Crystal, Symmetry, Case, Method, Result, experiment
Mg2O4Pb, Fd-3m, -, harmonic phonons in HSE06 (as a correction to r2SCAN's), "lowest ω_opt(Γ) from HSE06 (< 0 if imaginary) 109 cm⁻¹; HSE06 highest zone-center phonon frequency without the non-analytical correction 676 cm⁻¹; lowest phonon frequency at cell-doubling wavevectors (HSE06, negative if imaginary) 78 cm⁻¹; frequency of the most unstable phonon mode in HSE06 (negative, or 0 if all modes are stable) 0 cm⁻¹; HSE06 phonon cutoff frequency ω_max 686 cm⁻¹; ⟨ωph⟩ (HSE06) 361 cm⁻¹", -
BiMg2O4, C2/m, -, "HSE06, harmonic", "lowest ω_opt(Γ) from HSE06 (< 0 if imaginary) 63 cm⁻¹; HSE06 highest zone-center phonon frequency without the non-analytical correction 600 cm⁻¹; lowest phonon frequency at cell-doubling wavevectors (HSE06, negative if imaginary) 36 cm⁻¹; frequency of the most unstable phonon mode in HSE06 (negative, or 0 if all modes are stable) 0 cm⁻¹; HSE06 phonon cutoff frequency ω_max 630 cm⁻¹; ⟨ωph⟩ (HSE06) 330.4 cm⁻¹", -
Mg3O6W, R-3, element: O, harmonic phonons in HSE06 (as a correction to r2SCAN's), "lowest ω_opt(Γ) from HSE06 (< 0 if imaginary) 95 cm⁻¹; HSE06 highest zone-center phonon frequency without the non-analytical correction 878 cm⁻¹; lowest phonon frequency at cell-doubling wavevectors (HSE06, negative if imaginary) 64 cm⁻¹; frequency of the most unstable phonon mode in HSE06 (negative, or 0 if all modes are stable) 0 cm⁻¹; HSE06 maximum phonon frequency ω_max 882 cm⁻¹; ⟨ωph⟩ (HSE06) 385 cm⁻¹", -
tricalcium tungstate (Ca3WO6), R-3, element: O, harmonic phonons in HSE06 (as a correction to r2SCAN's), "lowest ω_opt(Γ) from HSE06 (< 0 if imaginary) 104 cm⁻¹; HSE06 highest zone-center phonon frequency without the non-analytical correction 828 cm⁻¹; lowest phonon frequency at cell-doubling wavevectors (HSE06, negative if imaginary) 72 cm⁻¹; frequency of the most unstable phonon mode in HSE06 (negative, or 0 if all modes are stable) 0 cm⁻¹; HSE06 maximum phonon frequency ω_max 833 cm⁻¹; ⟨ωph⟩ (HSE06) 347 cm⁻¹", "Ca3WO6 (P21/c): highest zone-centre phonon 811 cm⁻¹ (powder, Raman)"